With r2SCAN+SOC, we obtain for Cd8S2Te3Se3 [P1] (remark: doubtful: it includes the strain energy of another functional's geometry) an E_form of -0.69 eV/atom. With r2SCAN, we obtain for HfZrNiSi3 [Amm2] (on the lattice of HfTiNiSi3) a mean nearest-neighbour distance of 2.515 Å and an average of the 10 shortest interatomic distances from the Zr site of 2.683 Å. Calculations on LaPtGe2As [I4mm] with PBEsol yield an elastic stiffness c33 of 145.5 GPa, an elastic stiffness c44 of 29.14 GPa, a ν_VRH of 0.348, a polycrystalline longitudinal sound velocity of 4.083 km/s, a transverse sound velocity v_t of the polycrystalline aggregate of 1.973 km/s and an elastic Debye temperature θ_D of 243.1 K. Calculations on MnFeCo2Ni8 [Fmm2] with MEAM (force field) yield a bulk modulus B_0 of 189 GPa. With r2SCAN, we obtain for Fe2RuAl3 [P4/mmm] (remark: doubtful: it relaxed to a cell whose proportions differ from the given one's by over 8%) an average DOS within approximately ±0.4 eV of the Fermi level of 0.614 states/eV per atom, a spin polarisation near the Fermi level of -53.51 %, a highest zone-center phonon frequency of the computed cell of 387.1 1/cm and a highest spin magnetic moment among all atomic sites of 2.186 μ_B. Calculations on ScAuAg [I4mm] with r2SCAN+SOC yield an E_form of -0.64 eV/atom. Calculations on AlInGa2N2As2 [Pm] (+1.5% biaxial strain in the (001) plane) with HSE06 yield a calculated direct band gap of 0.588 eV, an E_strain of 5.080 meV per atom and a half-trace of the in-plane stress tensor (compression negative) of 3.109 GPa. With r2SCAN, we obtain for TiSi2-type TiGe2 an average DOS within approximately ±0.2 eV of the Fermi level of 0.334 states/eV per atom. With PBEsol, we obtain for Sr2Sc [I4/mmm] (remark: without LO-TO splitting) an ω_max(Γ) of 149 1/cm. With r2SCAN, we obtain for WGa [Cmcm] an atomic volume of 15.1 Å3/atom. Calculations on MgZn2O3 [I-4m2] (at 6 GPa) with AM05 yield a calculated energy gap of 1.63 eV. Experimentally, MgZn2O3 (alloy, P63mc) has a band gap of 3.99 eV (film, optical transmission). Calculations on Y2Se3 [C2/c] with AM05 yield an electron band mass of 0.38 m0. Calculations on Sr2La2NaLiS2Se4 [Amm2] with r2SCAN (remark: doubtful: the cell and its end members may not have kept one structure) yield a ΔE_mix vs. Cmcm SrLaNaSSe2 and Cmcm SrLaLiSSe2 of 1.137 meV per atom. With HSE06, we obtain for SnS [Cmc21] (-4.5% biaxial strain in the (001) plane) a calculated energy gap of 1.31 eV. In experiments on unstrained SnS (Pnma), the band gap is 1.08 eV (300 K, optical absorption). Calculations on SrCa3Ag6Ge2 [R3m] with PBEsol (remark: doubtful: it relaxed to a cell whose proportions differ from the given one's by over 8%) yield an E_form of -0.32 eV/atom. Calculations on NbTa2Mo [Fm-3m] with r2SCAN yield a room-temperature resistivity of 11.4 μΩ cm. With rVV10, we obtain for Sb4Se3 [R-3m] (-2% uniaxial strain along [1-100]) an E_strain of 2.025 meV per atom and a σ_uniaxial (tensile > 0) of -1.044 GPa. With HSE06, we obtain for Si5GeSn4 [I-4m2] a calculated energy gap of 0.79 eV. Calculations on Al6PAs3Sb2 [P3m1] with PET-OMat-S (machine-learned potential) yield a frequency of the lowest Γ-point optical mode (negative values denote imaginary frequencies) of 35.19 1/cm, a mean phonon thermal conductivity κ_ph at a temperature of 300 K of 22.96 W/mK, a lattice thermal conductivity perpendicular to the c axis at room temperature of 27.32 W/mK, a κ_L along the c axis at room temperature of 14.23 W/mK and a κ_l,avg (300 K, no isotope scattering) of 23.18 W/mK. Calculations on SrAu5 [F-43m] with mBEEF (remark: doubtful) yield an average DOS within approximately ±0.2 eV of the Fermi level of 0.326 states/eV per atom. Calculations on CaIrFeGe2 [F222] with r2SCAN yield a calculated energy gap of 0.00 eV. Calculations on Mg2ZnCdPt2O8 [Imm2] with mBEEF yield an atomic volume of 11.7 Å3/atom. Calculations on ordered GaAs0.4Sb0.6 [R3m] with r2SCAN yield an E_form of -0.29 eV/atom. Calculations on KGaPo2 [I4/mcm] with HSE06 yield a calculated energy gap of 0.97 eV. With r2SCAN, we obtain for Ag2CaSnS4 [I-42m] a ρ_calc of 4.072 g cm⁻³, a mean nearest-neighbour distance of 2.488 Å, a unit-cell parameter a of 6.158 Å, a unit-cell parameter c of 10.81 Å and an average of the 4 shortest interatomic distances from the Ca site of 2.753 Å. With LC-ωPBE, we obtain for ZnSe [R3m] a calculated direct band gap of 7.223 eV. Experimentally, ZnSe (F-43m) has a band gap of 2.8 eV (0 K). Calculations on TiTaCN [P31m] with HSEsol yield a calculated energy gap of 0.00 eV. Calculations on ScGaN2 [P4/nmm] (on the lattice of ScInN2) with r2SCAN yield a mean nearest-neighbour distance of 2.131 Å and an average of the 6 shortest interatomic distances from the Ga site of 2.240 Å. With PET-OMAD-S (machine-learned potential), we obtain for Sc2Ti3N4 [P-3m1] an atomic volume of 11.0 Å3/atom. Calculations on Rb2YSbTe4 [P2/m] with PET-OMat-S (machine-learned potential) yield a modulus of rigidity (Hill average) of 15.65 GPa, a modulus of elasticity (Hill average) of 38.95 GPa, a ν_VRH of 0.244, a polycrystalline longitudinal sound velocity of 3.095 km/s, a transverse sound velocity v_t of the polycrystalline aggregate of 1.800 km/s and an elastic Debye temperature θ_D of 176.3 K. Calculations on CdHg2Zn2Se5 [R3m] with HSE06 yield a calculated direct band gap of 0.815 eV and a reciprocal of the direction-averaged inverse hole effective mass of 0.184 m0. Calculations on AgIn2Sn [P4mm] with PBEsol yield an elastic stiffness c33 of 68.00 GPa, an elastic stiffness c44 of 13.87 GPa, a ν_VRH of 0.404, a polycrystalline longitudinal sound velocity of 2.927 km/s, a transverse sound velocity v_t of the polycrystalline aggregate of 1.173 km/s and an elastic Debye temperature θ_D of 138.9 K.